In2Ga3As3Bi2 in R3m (in the unit cell of In2Ga3As3Sb2) was studied in N12, where its calculated band gap equals 0.0 eV.
Within HISS+SOC, magnesium copper gallium selenide (Mg2CuGaSe4) in I-42m (uniaxially strained by +2.4% along [110], zero transverse strain) is found to have a calculated band gap of 2.5 eV.
Within HSEsol, ruthenium copper nickel phosphide (Ru4Cu3NiP4) in P-43m (in the unit cell of Ru4NiPd3P4) is found to have a calculated band gap of 0.0 eV.
Within HSE06, SrB2C2 in I4/mcm is found to have a calculated band gap of 0.9 eV.
Within PBEsol, InAl3P3Sb in Amm2 is found to have a calculated band gap of 0.0 eV.
Measurements on unstrained TeO3 (R-3c) find an optical gap of 3.1 eV (at an unstated temperature, by diffuse reflectance). TeO3 in R-3c (+3% uniaxial strain along [0001]) was studied in M06-SX, where its calculated band gap equals 3.1 eV.
Within LDA, HfTiNiW3 in R3m is found to have a calculated band gap of 0.0 eV.
Within B1WC, In3GaP3As in Pmm2 is found to have a calculated band gap of 1.1 eV.
When unstrained MnPd (P4/mmm) is measured, the band gap is 0 eV (metallic, no gap). CsCl-type MnPd (-2% isotropic strain within the (110) plane) was studied in PBEsol (remark: not the ground state), where its calculated band gap equals 0.0 eV.
indium aluminum nitride (InAl2N3) in P3m1 (under an applied pressure of 3 GPa) was studied in DSH, where its calculated band gap equals 2.7 eV.
lanthanum yttrium molybdenum nitride (LaYMo2N6) in Amm2 (-1.5% isotropic strain within the (010) plane) was studied in optB88-vdW, where its calculated band gap equals 0.7 eV.
Ba2GaAl intermetallic in R3m was studied in r2SCAN-L, where its calculated band gap equals 0.0 eV.